First-principles data

AsCaLaTe [R3m] was studied in PET-OMAD-S (machine-learned potential) (remark: without LO-TO splitting), where its highest zone-center phonon equals 192 cm⁻¹.

AlB4N5 [I-4m2] (5 GPa) was studied in DFT (PBEsol) (remark: without LO-TO splitting), where its highest zone-center phonon equals 1205 cm⁻¹.

When unstrained Bi2Te3 (tetradymite, R-3m) is measured, the highest zone-centre phonon is 134 cm⁻¹ (Raman spectroscopy). Within rev-vdW-DF2, rhombohedral dibismuth tritelluride [R-3m] (+1.5% uniaxial strain parallel to [11-20]) (remark: without LO-TO splitting) is found to have a highest zone-center phonon of 137 cm⁻¹.

Ga5InSe3Te3 [Cm] (uniaxially strained by +2% along [010], zero transverse strain) was studied in r2SCAN+D3(BJ) (remark: without LO-TO splitting), where its highest zone-center phonon equals 291 cm⁻¹.

Within DFT-LDA, AsCuNa2 [Cmcm] (+2% uniaxial strain parallel to [001]) (remark: without LO-TO splitting) is found to have a highest zone-center phonon of 310 cm⁻¹.

Within HSE06+D3(BJ), Hf3PtSe8 [P-3m1] (biaxial ε_∥ = +0.8%, (0001) plane) (remark: without LO-TO splitting) is found to have a highest zone-center phonon of 248 cm⁻¹.

Within r2SCAN+D3(BJ), HInSe [P1] (remark: doubtful: the differences between the cells may be largely numerical noise or rounding; without LO-TO splitting) is found to have a highest zone-center phonon of 4358 cm⁻¹.

Within HSE06+D3, solid hydrogen peroxide (HO) [P41212] (at 2 GPa) (remark: without LO-TO splitting) is found to have a highest zone-center phonon of 3388 cm⁻¹.

Within DFT (PBEsol), Ca4H6BrCl [C2/m] (+1.5% biaxial strain in the (010) plane) (remark: without LO-TO splitting) is found to have a highest zone-center phonon of 1108 cm⁻¹.

Cr5Ti [C2/m] (biaxial ε_∥ = -1.6%, (010) plane) was studied in hybrid DFT (HSE06) (remark: without LO-TO splitting), where its highest zone-center phonon equals 388 cm⁻¹.

D019 Mg3Y was studied in PET-OMAD-S (machine-learned potential) (remark: without LO-TO splitting), where its highest zone-center phonon equals 244 cm⁻¹.

Within DFT (r2SCAN), Ba4Hf3ZrO12 [P4/mmm] (remark: without LO-TO splitting) is found to have a highest zone-center phonon of 734 cm⁻¹.

O6SrW2 [C2/m] (biaxial ε_∥ = -1%, (001) plane) was studied in DFT (r2SCAN) (remark: without LO-TO splitting), where its highest zone-center phonon equals 783 cm⁻¹.

WC [Fm-3m] (on the lattice of TiC) was studied in DFT-LDA (remark: without LO-TO splitting), where its highest zone-center phonon equals 472 cm⁻¹.

Within DFT (PBEsol), Al4As5Ga [I-4m2] (remark: without LO-TO splitting) is found to have a highest zone-center phonon of 386 cm⁻¹.

YNi3Cu2 [P6/mmm] was studied in DFT (PBEsol) (remark: without LO-TO splitting), where its highest zone-center phonon equals 319 cm⁻¹.